Formula	Symmetry	System	Method	Remark	Result	measured
CuSeO4 (cupric selenate)	C2/c	Ta_Se defect, 1 in 6	DFT-PBEsol	-	total spin magnetic moment of the cell 5 μB; largest single-site spin moment (m_max) 0.606 μB	-
Be2HgZnTe4	P3m1	(11-20) surface, 4.2 Å film	DFT-PBEsol	-	calculated lowest direct band-gap energy E_dir 2.479 eV	-
Ge3La2Rh4Zn	P-4m2	V_La^{×} defect, 30-atom cell, from the pure elements	BEEF-vdW	doubtful: it includes the strain energy of another functional's geometry	formation energy 3.8 eV	-
C4MoTi3Zr	Cm	-	DFT-r2SCAN	-	formation energy from the elements -0.8 eV atom⁻¹	-
ReS4Zr	-	V_Re^{×} defect in a sheet, 36-atom cell, from the pure elements	DFT-HSE06	doubtful: it includes the strain energy of another functional's geometry	formation energy 4.0 eV	-
Sr2Sb2Te	I4/mmm	(100) surface, 8.6 Å film	DFT-PBEsol	-	E_vac − E_VBM 4.5 eV	-
B2 HfRu(110) surface	Pm-3m	9.1 Å film	DFT-PBEsol	-	specific surface energy 2.6 J m-2	-
HfRu3Zr2	P-3m1	-	DFT-PBEsol	-	single-crystal elastic constant C33 299.1 GPa; single-crystal elastic constant C44 105.2 GPa; Hill-averaged Poisson ratio 0.308; longitudinal wave velocity of the polycrystalline aggregate 5.418 km/s; transverse acoustic velocity vT in polycrystalline form 2.856 km/s; Debye characteristic temperature from elastic data 371.5 K	-
Cl6CrNaTl2(11-20) surface	P-3m1	6.9 Å film	DFT-HSE06	-	avg. NN distance rNN 2.543 angstrom; height difference between the highest and lowest nuclei in the film 6.493 angstrom; shortest interatomic distance d_min 2.329 angstrom	-
AlBaIrSr	Cm	-	DFT-r2SCAN	-	average volume per atom 35 Å^3/atom	-
Gd2Si2O7 (gadolinium disilicate)	C2/m	-	BEEF-vdW	-	largest single-site spin moment (m_max) 6.761 μB	-
RbICl	Cmcm	-	DFT-PBEsol	-	average volume per atom 42 Å^3/atom	-
BiIn3Te6	P21/m	-	DFT-r2SCAN	doubtful: it includes the strain energy of another functional's geometry	formation energy from the elements -0.3 eV atom⁻¹	-
Al2MgSSe3	Cm	-	DFT-PBEsol	-	transverse acoustic velocity vT in polycrystalline form 2.316 km/s; Debye characteristic temperature from elastic data 267.3 K	-
Mg4NiRh3	R-3m	V_Mg^{×} defect (next to 3 Ni and 5 Rh), 32-atom cell	DFT-HSE06	-	average DOS within approximately ±0.4 eV of the Fermi level 0.402 states/eV per atom	-
PtSnMoS6	P312	-	rVV10	-	lowest zone-center optical phonon frequency (negative if imaginary) -74.73 1/cm	-
SiTe3Y	P-31m	-	LDA+SOC	-	me* 0.44 m_0	-
SrIr5Zn7	C2	neutral Zn vacancy (next to 4 Ir, 1 Sr and 5 Zn), 26-atom cell	DFT-HSE06	-	average DOS within approximately ±0.4 eV of the Fermi level 0.378 states/eV per atom	-
Ga2In3N8Sc3	C2/m	-	DFT (LDA)	-	calculated largest spacing between adjacent energy levels near the Fermi level 1.206 eV; calculated HOMO-LUMO gap 1.206 eV	-
InO4Ru(001) surface	P2/c	7.8 Å film	DFT-r2SCAN	not the ground state	electron affinity 5.4 eV	-
La4Si5Zn3	P-6m2	In_Zn defect (site 2 of 2), 1 in 9	PET-OMat-S (machine-learned potential)	-	substitutional energy 0.6 eV	-
HfZr3Bi4	Pmmn	neutral Zr-on-Hf antisite, 32-atom cell, from the pure elements	BEEF-vdW	doubtful: it includes the strain energy of another functional's geometry	formation energy -0.4 eV	-
C2Hf3P2Zr3	Cm	-	DFT-r2SCAN	-	average volume per atom 16 Å^3/atom	-
CdI4Pb	C2/m	2D slab, 1 layer	HSE06+D3	-	electron affinity 3.5 eV	-
AlN2Zr3	P63/mmc	-	optB88-vdW	-	average DOS within approximately ±0.4 eV of the Fermi level 0.453 states/eV per atom	-
orthorhombic silicon(IV) sulfide	Ibam	Fe_Si defect, 1 in 16	BEEF-vdW	-	total spin magnetic moment of the cell 4 μB; largest single-site spin moment (m_max) 2.950 μB	-
La5Ir2Sn	Fmmm	Bi substituting for Sn, 1 in 4	DFT-HSE06	-	average DOS within approximately ±0.4 eV of the Fermi level 0.776 states/eV per atom	-
GaNTi6	-	(11-20)-oriented film, about 12 Å thick (on the ordered crystal's own axes), with Hf for the outermost Ti	DFT-PBEsol	-	average DOS within approximately ±0.2 eV of the Fermi level 1.179 states/eV per atom	-
AlCuGaLaPt4	P2/m	-	DFT-PBEsol	-	average DOS within approximately ±0.4 eV of the Fermi level 0.420 states/eV per atom; mixing enthalpy with respect to R-3m LaPt4CuAl2 and R-3m LaPt4CuGa2 -0.766 meV atom⁻¹	-
CdIr4Mo11	P1	middle pair	DFT-r2SCAN	-	closest separation of the Cd atom pair 4.679 angstrom	-
Nb2V2W3	Cm	-	mBEEF	-	average DOS within approximately ±0.4 eV of the Fermi level 0.888 states/eV per atom	-
Ga2Te5 (digallium pentatelluride)	I4/m	Zr_Ga defect, 1 in 8	DFT-HSE06	-	calculated largest spacing between adjacent energy levels near the Fermi level 1.538 eV; calculated HOMO-LUMO gap 0.000 eV	Ga2Te5 (I4/m): smallest direct gap = 1.36 eV (film, optical absorption corrected for scattering)